Calculated properties

r2SCAN run on MoNbGe2Si2 (Pm), -1.5% biaxial strain in the (001) plane finished: calculated electronic band gap = 0.00 eV
PET-MAD-S 1.6 (machine-learned potential) run on ordered W0.25Mo0.75 (P2/m) finished: volume = 15.9 Å³ per atom
PBE run on GeSiO4 (Cmmm), +1.5% biaxial strain in the (001) plane finished: calculated electronic band gap = 2.91 eV
PBE+D3(BJ) run on TiS2 (P-3m1) finished: crystal density = 3.446 g cm⁻³, average distance from each atom to its closest neighbor = 2.409 Å, unit cell dimension a = 3.360 Å, cell length c = 5.521 Å, average distance from the S site to its 3 nearest neighbors = 2.409 Å; vs expt.: density 3.21 g/cm³ (polycrystal), a = 3.4, c = 5.69 Å (CdI2 type)
PET-OMat-S (machine-learned potential) run on B1 indium phosphide finished: volume = 21.2 Å³ per atom; vs expt.: InP (F-43m): volume 25.27 Å³/atom (diffraction)
LDA run on zinc germanium nitride (R3m), -1.6% biaxial strain in the (0001) plane finished: unit cell dimension a = 3.107 Å, cell length c = 15.74 Å, crystal density = 6.287 g cm⁻³, average distance from each atom to its closest neighbor = 1.848 Å, shortest Ge–neighbor distance in the first coordination shell = 1.764 Å, distance from Ge to its farthest first-shell neighbor = 1.935 Å
PW91 run on zirconium dioxide (Pbcn), on the lattice of TiO2 finished: me* = 1.57 m_e
B3LYP run on MoSeTe (R3m), +6.75% shear strain between [1-100] and [11-20] finished: calculated electronic band gap = 1.44 eV
GW (G₀W₀@PBE) run on wurtzite AlP (P63mc), at 4 GPa finished: calculated direct gap Eg,dir = 3.446 eV; vs expt.: AlP (F-43m) at ambient pressure: smallest direct gap 3.6 eV (298 K)
rigid-ion Morse (force field) run on BaSc2SnO6 (R32), at 12 GPa finished: volume = 12.3 Å³ per atom
PBEsol run on VTiNb2Se8 (C2/m), -0.75% biaxial strain in the (001) plane finished: mean density of states in a window of roughly ±0.4 eV centred on EF = 0.605 states/eV per atom, spin polarization around the Fermi energy = 23.86 %, largest on-site spin moment = 1.306 μB, strain energy Es = 1.163 meV/atom, mean in-plane stress σ∥ (positive = tensile) = -1.049 GPa
r2SCAN+D3(BJ) run on bismuth arsenide (P6_3mc) (remark: doubtful: it includes the strain energy of another functional's geometry) finished: energy difference ΔE with respect to the R3m phase = 178.4 meV/atom
PET-OMAD-S (machine-learned potential) run on Zr2ScLi (Pmm2), at 6 GPa finished: volume = 19.4 Å³ per atom
HSE06@PBE run on BiLiI4 (Imma), +1% biaxial strain in the (001) plane finished: calculated electronic band gap = 2.30 eV
PBEsol run on GeZr2O6 (I4/mmm) finished: ΔEf = -2.66 eV per atom
PBE run on ordered InP0.5As0.5 (P-4m2), at 2 GPa finished: unit cell dimension a = 4.247 Å, cell length c = 5.994 Å, crystal density = 5.152 g cm⁻³, average distance from each atom to its closest neighbor = 2.585 Å, shortest P–neighbor distance in the first coordination shell = 2.570 Å, distance from P to its farthest first-shell neighbor = 2.570 Å